Simulation summary

NbGaO2 in R-3m, #166 was studied in HSE06, where its calculated band gap equals 0.00 eV. Within PBEsol, Cd4SSe3 in P3m1 is found to have a calculated band gap of 0.57 eV. Nb6CuAsP in P-6 was studied in OFR2, where its calculated band gap equals 0.00 eV. Nb3TiC2Ge2 in P3m1, #156 was studied in HSE06, where its calculated band gap equals 0.00 eV. GeSi2O6 in C222 (-1.6% biaxial strain in the (001) plane) was studied in mBJ, where its calculated band gap equals 7.27 eV. A sheet of Tl3Ga3Se4Te2 was studied in PBE0@PBE, where its calculated band gap equals 1.75 eV. Within HSE06, Mg2InAl2 in P2/m is found to have a calculated band gap of 0.00 eV. monoclinic zirconium oxide was studied in rev-vdW-DF2, where its calculated band gap equals 3.63 eV. Measurements on ZrO2 (P21/c) find a band gap of 5.5 eV. Within HSE06, YBa2Ag3O6 in P4/mmm, #123 is found to have a calculated band gap of 0.00 eV. Within HSE06, Nb8Fe in Fmmm (at 8 GPa) is found to have a calculated band gap of 0.00 eV. Within LDA, SnGe2O6 in P-31m, #162 is found to have a calculated band gap of 1.73 eV. Within HSE06, Zr2MnCd in P4/mmm (at 7.5 GPa) is found to have a calculated band gap of 0.00 eV. Fr3CuAg2Bi2 in C2/m, #12 (ordering with C2/m symmetry, 33% of pairs unlike) was studied in HSE06, where its calculated band gap equals 1.45 eV. Within LDA, C3H5NS2 in P-1 (at 3 GPa) is found to have a calculated band gap of 2.43 eV. Sc2RuAu in Fm-3m, #225 (in the Sc2RuPd lattice) was studied in PBEsol, where its calculated band gap equals 0.00 eV. FeCuNi3 in Imm2 was studied in HSE06, where its calculated band gap equals 0.00 eV. YAlN2 in C2/m, #12 (in the YScN2 lattice) was studied in HSE06, where its calculated band gap equals 2.25 eV. Within HSE06, Cu4AlInS6 in Cm is found to have a calculated band gap of 0.00 eV. Within HSE06, BaCu4As2 in R-3m is found to have a calculated band gap of 0.00 eV. Within DD-r²SCANH, ordered Cd0.25Mg0.75Se0.5Te0.5 in R3m, #160 is found to have a calculated band gap of 2.75 eV. NiAs-type chromium(II) telluride was studied in vdW-DF-cx, where its calculated band gap equals 0.00 eV. Experimentally, it has a band gap of 0 eV (B8_1 (NiAs type), metallic, no gap). magnesium germanium diphosphide in I-42d, #122 (under an applied pressure of 3 GPa) was studied in DD-RSH-CAM, where its calculated band gap equals 2.00 eV. In experiments on MgGeP2 (sphalerite, F-43m) at ambient pressure, the band gap is 2.0 eV. AuFeClBr3 in P1, #1 was studied in PBEsol, where its calculated band gap equals 0.56 eV. Sr2SiO4 in I4/mmm was studied in WC, where its calculated band gap equals 4.19 eV. Within optB88-vdW, SnZr3Se6Te2 in P3m1 (at 4.5 GPa) is found to have a calculated band gap of 0.00 eV. Sn2PbCdTe4 in Cmmm was studied in N12, where its calculated band gap equals 0.00 eV. Within evGW0@r²SCAN, Ga4B3As7 in R3m, #160 is found to have a calculated band gap of 1.06 eV. Within r²SCAN+SOC, InSnCu2 in P-3m1, #164 (ordering with P-3m1 symmetry, 50% of pairs unlike) is found to have a calculated band gap of 0.00 eV. C12H8N2O4 in P-1, #2 (under an applied pressure of 4 GPa) was studied in HSEsol, where its calculated band gap equals 3.28 eV. Ba2TiSnS6 in P4mm, #99 (-0.8% isotropic strain within the (001) plane) was studied in LDA (remark: doubtful: it relaxed to a cell whose proportions differ from the given one's by over 8%), where its calculated band gap equals 0.00 eV. C4F12O5Sb2 in C2/c, #15 (under an applied pressure of 2 GPa) was studied in r²SCAN+D3(BJ), where its calculated band gap equals 4.88 eV. BaPdZn3 in Pm-3m, #221 (under an applied pressure of 2 GPa) was studied in HSEsol, where its calculated band gap equals 0.00 eV.